LuNaS2 in R-3m, #166 by revPBE → cell parameter a 3.942 Å, unit-cell edge length c 20.336 Å; vs experimental value: a = 3.891 Å (X-ray diffraction)
wurtzite AlN by SCAN → cell parameter a 3.101 Å, unit-cell edge length c 4.968 Å; vs experimental value: a = 3.111, c = 4.98 Å
B20 FeGe in P213 by r2SCAN+D4 → cell parameter a 4.663 Å; vs experimental value: a = 4.7 Å (cubic B20)
C14 Os2Y by r2SCANh → cell parameter a 5.259 Å, unit-cell edge length c 8.904 Å; vs experimental value: a = 5.307, c = 8.786 Å (MgZn2 type (C14))
EuMg2Sb2 in P-3m1, #164 by B3LYP → cell parameter a 4.752 Å, unit-cell edge length c 7.895 Å; vs experimental value: a = 4.695, c = 7.724 Å (diffraction)
Na2O3Si in Cmc21, #36 by PBEsol → cell parameter a 10.556 Å, b 6.101 Å, unit-cell edge length c 4.819 Å; vs experimental value: a = 10.43, b = 6.02, c = 4.81 Å (diffraction, on the paper's own axes)
CuLaOS in P4/nmm, #129 by PBE+D3 → cell parameter a 3.954 Å, unit-cell edge length c 8.388 Å; vs experimental value: a = 3.999, c = 8.53 Å (X-ray diffraction)
ErSi in Cmcm, #63 by revTPSS → cell parameter a 4.185 Å, b 10.350 Å, unit-cell edge length c 3.774 Å; vs experimental value: a = 4.19, b = 10.35, c = 3.78 Å (diffraction, on the paper's own axes)
Ta in Im-3m, #229 by PBEsol → cell parameter a 3.282 Å; vs experimental value: a = 3.3 Å (cubic)
B4Nd in P4/mbm, #127 by vdW-DF2 → cell parameter a 7.310 Å, unit-cell edge length c 4.183 Å; vs experimental value: a = 7.22, c = 4.102 Å
Cu2ZnSnS4 in I-4 by r2SCAN → cell parameter a 5.414 Å, unit-cell edge length c 10.823 Å; vs experimental value: a = 5.428, c = 10.864 Å (kesterite, powder, stoichiometric, quenched from 750 C, neutron diffraction)
Cl5Pb2Rb in P21/c, #14 by rev-vdW-DF2 → cell parameter a 8.994 Å, b 7.978 Å, unit-cell edge length c 12.531 Å, unit-cell angle β 90.20 deg